Within GGA-PBEsol, monoclinic HfZrW$_{4}$Mo$_{2}$C$_{6}$ (Pm, No. 6) is found to have a calculated band gap E$_{g}$ of 0.0 eV.

Within HSE, MgH2 (Fm-3m) is found to have a calculated band gap E$_{g}$ of 0.0 eV.

Within r2SCAN50, orthorhombic Ga$_{2}$Al$_{2}$AsSb$_{3}$ (Pmm2, No. 25) (ordered Pmm2 structure) is found to have a calculated band gap E$_{g}$ of 2.9 eV.

trigonal InAlAs$_{2}$ (P3m1, No. 156) ((11-20) plane strained biaxially by -3%, remaining dimensions unchanged) was studied in HSE, where its calculated band gap E$_{g}$ equals 1.7 eV.

Within GW (G0W0@r2SCAN), a sheet of MgCl2 (-0.5% biaxial strain in its plane) (remark: doubtful) is found to have a calculated band gap E$_{g}$ of 10.1 eV.

Within HSE, tetragonal MgHF (I4$_{1}$md, No. 109) is found to have a calculated band gap E$_{g}$ of 6.4 eV.

Within HSE, In2Si2O7 (P21/m) (on the lattice of Y2Si2O7) is found to have a calculated band gap E$_{g}$ of 3.7 eV.

rhombohedral WTi$_{2}$Mo$_{2}$C$_{5}$ (R3m, No. 160) ((0001) plane strained biaxially by -3.6%, remaining dimensions unchanged) was studied in MS0, where its calculated band gap E$_{g}$ equals 0.0 eV.

P4SO6 (P21/c) (at 1 GPa) was studied in rVV10, where its calculated band gap E$_{g}$ equals 3.0 eV.

trigonal KMgBiI$_{6}$ (P312, No. 149) ((0001) plane strained biaxially by +1.5%, remaining dimensions unchanged) was studied in r2SCAN+rVV10, where its calculated band gap E$_{g}$ equals 3.1 eV.

orthorhombic lithium ruthenate (Immm, No. 71) was studied in r²SCAN, where its calculated band gap E$_{g}$ equals 0.0 eV. Experiment gives Li2RuO3 (monoclinic dimerized honeycomb (valence bond crystal), P21/m) a band gap of 0.11 eV (single crystal, 300 K, infrared reflectance with Tauc-Lorentz fit).

Within M06-SX, tetragonal BeCdSeTe (P-4m2, No. 115) is found to have a calculated band gap E$_{g}$ of 2.2 eV.